Calculated properties

Ga2AlPAs2 in Pm | DFT-PBE | hole effective mass mh* harmonically averaged over directions: 0.170 m₀
NaPS3 in C2/m | DFT-PBE (remark: doubtful) | hole effective mass mh* harmonically averaged over directions: 1.409 m₀
orthorhombic TiTaSi₄ in Amm2 | DFT (LDA) | volume: 14.0 Å^3/atom
cubic Li₂PdCd in Fm3̄m, lattice fixed to that of Li₂PdAg | DFT (r2SCAN) | density of states N(E) averaged over approximately EF ± 0.2 eV: 0.300 states/eV per atom
L12 TiCo₃ | DFT-PBE | volume: 11.7 Å^3/atom [observed: volume = 11.38 Å³/atom (diffraction)]
rhombohedral Zr₂Nb₃N₅ in R3̄m, lattice fixed to that of Ru₂Nb₃N₅ | DFT-PBEsol | density of states N(E) averaged over approximately EF ± 0.2 eV: 0.386 states/eV per atom
SiGe in P63/mmc | PET-OMAD-S (machine-learned potential) | Debye temperature ΘD from the average sound velocity: 309.0 K
tetragonal WMoO₆ in P4/mmm, P4/mmm ordering, 67% unlike pairs | DFT-PBE | computed band gap: 0.23 eV
tetragonal Mo₂Al in I4/mmm | rVV10 | density of states N(E) averaged over approximately EF ± 0.2 eV: 0.821 states/eV per atom | Fermi-surface average of vF: 3.320 10⁵ m/s
trigonal Hf₃Zr₃Al₆C₁₀ in P3m1, at 10 GPa | DFT (r2SCAN) | computed band gap: 0.00 eV
hexagonal SnNbS₂Se₂ in P6̄m2, at 1.5 GPa | WC | computed band gap: 0.00 eV
ZnGeN2 in P21/c | DFT-PBEsol | volume: 11.9 Å^3/atom [observed: ZnGeN2 (Pna21): volume = 11.40 Å³/atom (diffraction)]